Computed values

Calculations on the (100) surface of MnP-type CrAs (11.2 Å film) with LDA (remark: doubtful: the cells may differ in a second way, such as a distortion that only some of them made, so their differences needn't come from the stated change) yield a work function of 5.09 eV.

With rev-vdW-DF2, we obtain for the (100) surface of YScPb [I4/mmm, tetragonal] (6.7 Å film) a work function of 3.62 eV.

With RPBE, we obtain for the (010) surface of Ta₃CN₂ [Amm2, orthorhombic] (4.6 Å film) a work function of 3.91 eV.

Calculations on the (100) surface of HfNi₂Si₂ [I4/mmm, tetragonal] (5.6 Å film) with GGA-PBE yield a work function of 4.60 eV.

Calculations on a slab cut parallel to the (101̄0) plane of Sr (about 7 Å thick, with Ba for the outermost Sr) with RPBE yield a work function of 2.29 eV.

Calculations on a 2D slab of 1T-TiSe₂ (3 layers) with GGA-PBE yield a work function of 5.34 eV.

Calculations on the (100) surface of FeB-type HfSi (13.6 Å film) with GGA-PBE yield a work function of 2.78 eV.

With GGA-PBE, we obtain for the (001) surface of fcc Co (8.8 Å film) a work function of 4.64 eV. Experimentally, Co (fcc, Fm-3m) has a work function of 5 eV.

With PW91, we obtain for a V_Cl× center in a sheet of CoCl₂ (36-atom cell) a work function of 5.66 eV.

With PBE+D3, we obtain for a neutral Ga vacancy (site 3 of 4) in a sheet of In2Ga4SeS5 (36-atom cell) a work function of 5.58 eV.

With GGA-PBEsol, we obtain for the (112̄0) surface of NiAl₃ [R3̄m, rhombohedral] (5.7 Å film) a work function of 4.08 eV.

Calculations on a P_Br center in a sheet of Y₂C₂IBr (1 in 4) with vdW-DF2 (remark: doubtful) yield a work function of 5.09 eV.

Calculations on a slab cut parallel to the (100) plane of Ni₂Ag₃ (about 8 Å thick, with Au for the outermost Ag) with r²SCAN (remark: doubtful) yield a work function of 4.82 eV.

With GGA-PBEsol, we obtain for the (111) surface of Cu3Au-type AuAg₃ (4.7 Å film) a work function of 4.93 eV.

Calculations on the (001) surface of KNiS₂ [C2/c, monoclinic] (5.1 Å film) with GGA-PBE yield a work function of 4.76 eV.

With GGA-PBEsol, we obtain for the (100) surface of NbMo₅ [P2/m, monoclinic] (11.0 Å film) a work function of 3.53 eV.

Calculations on the (0001) surface of trigonal Te (4.0 Å film) with HSE (remark: doubtful: the k-mesh, or the interpolation on it, may be too coarse) yield a work function of 4.00 eV. In the lab, Te (A8, P3121) shows a work function of 4.76 eV (photoelectric).

Calculations on a 2D slab of 2H-TaS₂ (2 layers) with r²SCAN yield a work function of 6.08 eV. Experimentally, TaS2 (P63/mmc) has a work function of 5.6 eV.

With GGA-PBEsol, we obtain for the (10-10) surface of Mn3Pt [P63/mmc] (8.9 Å film) (remark: doubtful) a work function of 5.02 eV.

With vdW-DF-cx, we obtain for the (001) surface of orthorhombic NiSi [Pnma, orthorhombic] (8.3 Å film) a work function of 4.59 eV. In the lab, NiSi (Pnma) shows a work function of 4.84 eV.

Calculations on the (100) surface of ThCu₂Si₂ [P4/nmm, tetragonal] (8.2 Å film) with r²SCAN yield a work function of 4.08 eV.

With GGA-PBE, we obtain for the (100) surface of ScNbB₂ [Pmn2₁, orthorhombic] (4.7 Å film) a work function of 3.49 eV.

With GGA-PBE, we obtain for the (110) surface of TiVGe2Si2 [F222] (6.3 Å film) a work function of 4.58 eV.

With GGA-PBEsol, we obtain for the (112̄0) surface of Ga₃AsSb₂ [P3m1, trigonal] (6.3 Å film) a work function of 4.74 eV.

With GGA-PBEsol, we obtain for the (110) surface of Fe₂PtNi₃ [P4/mmm, tetragonal] (3.6 Å film) a work function of 4.99 eV.

Calculations on the (0001) surface of Zr3Al [P63/mmc] (5.0 Å film) with optB86b-vdW yield a work function of 4.16 eV.

Calculations on the (100) surface of SrPd₂Ge₂ [I4/mmm, tetragonal] (8.7 Å film) with WC yield a work function of 3.54 eV.

Calculations on the (001) surface of ZrAs₂ [Pnma, orthorhombic] (9.0 Å film) with GGA-PBE yield a work function of 4.23 eV.

With GGA-PBE, we obtain for the (100) surface of Ga₄AlAs₄Sb [Imm2, orthorhombic] (6.2 Å film) (remark: doubtful) a work function of 4.71 eV.

Calculations on a (110) film of HfRu (about 9 Å thick, with Zr for the outermost Hf) with PBE+SOC yield a work function of 3.77 eV.

Calculations on the (110) surface of TiN (13.5 Å film) with GGA-PBE yield a work function of 3.12 eV. In the lab, TiN (Fm-3m) shows a work function of 4.6 eV.

With LDA, we obtain for the (001) surface of ZnAl2 [Immm] (8.5 Å film) a work function of 3.87 eV.